Q: What does rev-vdW-DF2 give for CoNiBr₄ (P2/m)?
A: The volume per atom is 23 Å³ per atom.

Q: What does GGA-PBEsol give for Pt3Al (I4/mcm)?
A: The volume per atom is 15 Å³ per atom.

Q: What does GGA-PBEsol give for MgScGaO₄ (R3m)?
A: The volume per atom is 11 Å³ per atom.

Q: What does GGA-PBEsol give for Zr2TaC3 (P-3m1)?
A: The volume per atom is 12 Å³ per atom.

Task: estimate the MACE-MPA-0 (machine-learned potential) result for B-tantalum pentoxide.
Answer: volume per atom 12 Å³ per atom
In the lab, Ta2O5 (Pmmm) shows a volume of 12.73 Å³/atom (diffraction).

Task: estimate the GGA-PBE result for ZnCdSiGeO6 (R3).
Answer: volume per atom 10 Å³ per atom

Q: What does GGA-PBE give for PbGeSi8 (Cm)?
A: The volume per atom is 22 Å³ per atom.

Q: What does PET-OMat-S (machine-learned potential) give for YScInN₃ (C2/m)?
A: The volume per atom is 13 Å³ per atom.

Q: What does LDA give for hcp cesium?
A: The volume per atom is 101 Å³ per atom.
In the lab, Cs (Im-3m) shows a volume of 110.45 Å³/atom (5 K, diffraction).

Task: estimate the MACE-MPA-0+D3(BJ) (machine-learned potential) result for ZrTi₃S₅O₃ (Amm2).
Answer: volume per atom 17 Å³ per atom

Q: What does PBE+D3(BJ) give for HfSTe (P2₁/m)?
A: The volume per atom is 26 Å³ per atom.

Q: What does EAM (force field) give for CoNiCuPd (Pmm2)?
A: The volume per atom is 12 Å³ per atom.

Task: estimate the GGA-PBEsol result for ordered In₀.₅Ga₀.₅As₀.₇₅Sb₀.₁₂₅P₀.₁₂₅ (Pm).
Answer: volume per atom 26 Å³ per atom

Q: What does LDA give for Cs₂PbSnI₆ (Pmc2₁)?
A: The volume per atom is 41 Å³ per atom.

Q: What does r²SCAN give for LiC6 (P6/mmm)?
A: The volume per atom is 8 Å³ per atom.

Q: What does WC give for Na₂SnBi₅ (I4/mmm)?
A: The volume per atom is 30 Å³ per atom.

Q: What does GGA-PBEsol give for TaWMoP₃ (P3m1)?
A: The volume per atom is 15 Å³ per atom.

Task: estimate the optB88-vdW result for Rh2O3 (R-3c).
Answer: volume per atom 11 Å³ per atom

Task: estimate the CHGNet 0.3.0 (machine-learned potential) result for ordered Al₀.₅Ga₀.₅P (P-4m2).
Answer: volume per atom 21 Å³ per atom

Task: estimate the GGA-PBE result for ScGaAlN3 (P3m1).
Answer: volume per atom 10 Å³ per atom

Q: What does PET-OMat-S (machine-learned potential) give for ordered TaW₀.₅Mo₀.₅Si₄ (Cmm2)?
A: The volume per atom is 14 Å³ per atom.

Task: estimate the GGA-PBE result for TaTiO₄ (Cmmm).
Answer: volume per atom 11 Å³ per atom

Task: estimate the PBE+D3(BJ) result for β-gallium(II) sulfide (P6₃/mmc).
Answer: volume per atom 22 Å³ per atom
Experiment gives it a volume of 21.57 Å³/atom (diffraction).

Q: What does PET-OMAD-S+D3(BJ) (machine-learned potential) give for InAl₂Sb₃ (P3m1)?
A: The volume per atom is 30 Å³ per atom.